{"compound": "tetragonal Sr2ZnN2", "space_group": "I4/mmm", "method": "DFT-r2SCAN", "volume [Å³/atom]": 19.0, "experimental value": "volume = 19.24 Å³/atom (diffraction)"}
{"compound": "Th3P4-type Ce3S4", "method": "DFT-r2SCAN", "volume [Å³/atom]": 23.4}
{"compound": "monoclinic HfTe2S6", "space_group": "C2/m", "method": "r2SCAN+rVV10", "volume [Å³/atom]": 24.3}
{"compound": "C8H8BF2LiN2O4", "space_group": "P21/m", "method": "r2SCAN+rVV10", "volume [Å³/atom]": 10.0}
{"compound": "Cu2ZnGeTe3.917S0.083", "space_group": "I-4", "system": "random substitutional alloy", "method": "r2SCAN+rVV10", "volume [Å³/atom]": 26.6}
{"compound": "Ga0.117In0.883N", "space_group": "P6_3mc", "system": "random substitutional alloy", "method": "DFT-r2SCAN", "volume [Å³/atom]": 15.0}
{"compound": "Al0.733Mn0.267Sb", "space_group": "F-43m", "system": "random alloy", "method": "r2SCAN+rVV10", "volume [Å³/atom]": 29.3}
{"compound": "In0.35Y0.65TaO4", "space_group": "P2/c", "system": "random substitutional alloy", "method": "DFT-r2SCAN", "volume [Å³/atom]": 12.4}
{"compound": "tetragonal Ba2NbO4", "space_group": "I4/mmm", "method": "DFT-r2SCAN", "volume [Å³/atom]": 16.1}
{"compound": "Bi12Ti0.667Sn0.333O20", "space_group": "I23", "system": "random substitutional alloy", "method": "DFT-r2SCAN", "volume [Å³/atom]": 16.2}
{"compound": "tetragonal U2PtC2", "space_group": "I4/mmm", "method": "DFT-r2SCAN", "volume [Å³/atom]": 15.9}
{"compound": "tetragonal Mg2CdZn2Te5", "space_group": "I-4m2", "method": "r2SCAN+rVV10", "volume [Å³/atom]": 31.5}